| Compound | Symmetry | Case | measured | Functional | Remark | Result |
|---|---|---|---|---|---|---|
| AlCoAg2 | P4/mmm, #123 | at 6 GPa | - | PET-OMAD-S (machine-learned potential) | - | lowest optical phonon at the zone centre (negative if imaginary) 111.0 cm⁻¹ |
| GaRu3 | Fm-3m, #225 | - | - | PET-OMat-S (machine-learned potential) | - | lowest optical phonon at the zone centre (negative if imaginary) 165.2 cm⁻¹ |
| Cd7S6Se | R3m, #160 | - | - | Stillinger-Weber (force field) | - | shear modulus (Hill average) 39.86 GPa; Young's modulus (Hill average) 97.88 GPa; elastic constant C11 115.8 GPa; elastic constant C12 33.81 GPa; elastic constant C13 30.08 GPa; elastic constant C33 119.7 GPa |
| GeSi2O6 | C2, #5 | +3% uniaxial strain along [100] | - | rigid-ion Morse (force field) | - | lowest optical phonon at the zone centre (negative if imaginary) 113.8 cm⁻¹ |
| zincblende zinc sulphide | - | - | - | r²SCAN | - | energy relative to the wurtzite structure -2.54 meV/atom |
| double perovskite strontium zinc tungstate | P2_1/c, #14 | +0.75% biaxial strain in the (001) plane | unstrained Sr2ZnWO6 (P21/c): volume = 12.52 Å³/atom (diffraction) | WC | - | volume 12.6 Å³/atom |
| TiCs2Cl3Br3 | R3m, #160 | at 3 GPa | - | r²SCAN | - | volume 28.5 Å³/atom |
| TaWS4 | P-6m2 | - | - | rev-vdW-DF2 | without LO-TO splitting | highest zone-center phonon frequency 412 cm-1 |
| indium(III) oxide | P3_121, #152 | -1% biaxial strain in the (11-20) plane | unstrained In2O3 (bixbyite, Ia-3): band gap = 2.93 eV | PBE0@PBE | - | calculated smallest direct gap 2.232 eV |
| BST50 | Pmm2, #25 | - | BaSrTi2O6 (alloy, Pm-3m): smallest direct gap = 3.96 eV (film, optical transmittance) | PBEsol+U | - | calculated smallest direct gap 2.420 eV |
| copper(II) selenide | P4/nmm, #129 | +1.6% biaxial strain in the (001) plane | unstrained CuSe (hexagonal CuSe, P63/mmc): highest zone-centre phonon = 262 cm⁻¹ (powder, micro-Raman spectroscopy) | LDA | without LO-TO splitting | highest zone-center phonon frequency 243 cm-1 |
| MoHf | Pm-3m, #221 | - | - | r²SCAN | - | volume 18.1 Å³/atom |
| TiCsOSe | Pmm2, #25 | on the lattice of RbTiOSe | - | r²SCAN | - | net magnetic moment 0.25 μB/atom |
| YCu | Pm-3m | at 4 GPa | YCu (CsCl type, Pm-3m) at ambient pressure: a = 3.477 Å | PBEsol | - | lattice constant a 3.372 Å; density 6.603 g/cm³; mean distance to the nearest neighbour 2.920 Å; shortest distance from Cu to its first shell of neighbours 2.920 Å; longest distance from Cu to its first shell of neighbours 2.920 Å; change in volume -4.548 % |
| Al2AsSb | R3m, #160 | - | - | PBEsol0 | - | calculated band gap 1.81 eV |
| ZrGe2SiTe8 | C2/m, #12 | - | - | LDA | - | volume 28.1 Å³/atom |